First-principles data

Crystal  Space group  System  observed  Functional  Remark  Result
Ga₆P₃As₂Sb  No. 115  -  -  PET-MAD-S 1.6 (machine-learned potential)  -  lowest optical-branch frequency at the BZ center (negative for an imaginary mode) 52.36 1/cm; average κ_L at 300 K 23.93 W/m-K; basal-plane (⊥ c) lattice thermal conductivity at T = 300 K 27.23 W/m-K; lattice thermal conductivity parallel to c (300 K) 17.33 W/m-K; average lattice thermal conductivity of the isotopically pure crystal at 300 K 24.48 W/m-K
Ag2CaSnS4  I-42m  -  -  r2SCAN meta-GGA  -  calculated density 4.077 g/cm3; mean NN distance 2.487 angstrom; cell parameter a 6.169 angstrom; c-axis lattice parameter 10.76 angstrom; mean distance between the calcium site and the 4 closest atoms 2.759 angstrom
GaCuV₄  No. 65  -  -  DFT (PBEsol)  -  heat of formation -0.01 eV/atom
C  No. 227  -1.2% uniaxial strain along [111]  -  DFT-LDA  -  elastic strain energy 3.307 meV/atom; σ (uniaxial, tension positive) -15.45 GPa
LaCaCsBr₆  No. 149  -  -  DFT (PBEsol)  -  volume per atom 42.5 Å³/atom
ZnKSb  No. 187  -  -  DFT (PBEsol)  -  heat of formation -0.36 eV/atom
Ru2CuAl  P4/mmm  -  -  DFT (PBEsol)  -  B_0 233 GPa
AlCuAuZr  No. 216  -  -  HISS  without LO-TO splitting  top zone-centre optical mode 235 1/cm
Al₄TeSeS₂  No. 160  at 2 GPa  -  rVV10  -  lowest optical-branch frequency at the BZ center (negative for an imaginary mode) 29.72 1/cm
WGeSi  No. 107  -  -  DFT-LDA  -  θ_D from the mean sound velocity 532.7 K
Zn₄YAl  No. 191  -  -  r2SCAN meta-GGA  -  intrinsic resistivity at 300 K 14.6 micro-ohm cm
zinc-blende HgSe  F-43m  -  volume 28.07 Å³/atom (diffraction)  SCAN  -  volume per atom 29.1 Å³/atom
Ga₄BAs₃Sb₂  No. 160  -  -  PET-OMat-S (machine-learned potential)  -  B_0 56 GPa
ordered Ta₀.₅Nb₀.₅Mo₄  No. 2  -  -  HSE06 hybrid DFT  -  heat of formation -0.10 eV/atom
Mn₂HfO₆  No. 162  -  -  PBEsol+U  not the ground state  magnetization M 0.67 μB/atom
Sn₂HfS₆  No. 148  at 1.5 GPa  -  optB88-vdW  without LO-TO splitting  top zone-centre optical mode 325 1/cm
H₃SBr  No. 160  -  -  PET-OMat-S+D3(BJ) (machine-learned potential)  -  volume per atom 15.2 Å³/atom
ordered Mg₀.₇₅Hg₀.₂₅S  No. 215  -  -  GLLB-SC  -  computed bandgap 3.55 eV
ordered CdS₀.₇₅Te₀.₂₅  No. 31  -  -  TM  -  CBM effective mass 0.12 m0
RhNiY  No. 187  on the lattice of YNiCu  -  DFT (PBEsol)  doubtful: the average over energy may be far from the value at the Fermi level itself, and can even change the other way  DOS near E_F (about ±0.2 eV) 0.320 states/eV per atom
CoSi  No. 62  -  -  r²SCAN+SOC  -  computed bandgap 0.00 eV
AlNaSbH  No. 186  -  -  HSE06 hybrid DFT  without LO-TO splitting  top zone-centre optical mode 1674 1/cm
AgGaP2Se4S2  C2  -  -  HLE17  doubtful  directionally averaged hole effective mass (harmonic mean) 1.403 m0
SnHgK₂Te₄  No. 121  -  -  DFT-LDA  -  lowest optical-branch frequency at the BZ center (negative for an imaginary mode) 22.73 1/cm
B2 AlNi  No. 221  +2% uniaxial strain along [110], other dimensions held  -  r2SCAN meta-GGA  -  mean NN distance 2.479 angstrom; minimum first-shell coordination distance d_min of Al 2.479 angstrom; distance from Al to its farthest first-shell neighbor 2.512 angstrom
YZrPt  P4/nmm  -  -  DFT (PBEsol)  -  lowest optical-branch frequency at the BZ center (negative for an imaginary mode) 63.14 1/cm
ordered MgS₀.₂Te₀.₈  No. 160  -  -  HSE06 hybrid DFT  -  calculated density 3.517 g/cm3; mean NN distance 2.686 angstrom; cell parameter a 4.451 angstrom; c-axis lattice parameter 54.81 angstrom; mean distance between the magnesium site and the 4 closest atoms 2.734 angstrom
V5Si  R-3m  -  -  r2SCAN meta-GGA  doubtful: the cells may differ in a second way, such as a distortion that only some of them made, so their differences needn't come from the stated change  DOS near E_F (about ±0.2 eV) 0.878 states/eV per atom
PbHgAg₂S₂Te₂  No. 42  -  -  rVV10  -  DOS near E_F (about ±0.2 eV) 0.509 states/eV per atom
Li₃AsO₄  No. 121  -  -  GAM  doubtful  directionally averaged hole effective mass (harmonic mean) 9.136 m0
WLaF₆  No. 225  -  -  r2SCAN meta-GGA  -  DOS near E_F (about ±0.2 eV) 1.778 states/eV per atom
CaZnGa  P63/mmc  -  -  LDA (VWN)  -  DOS near E_F (about ±0.2 eV) 0.419 states/eV per atom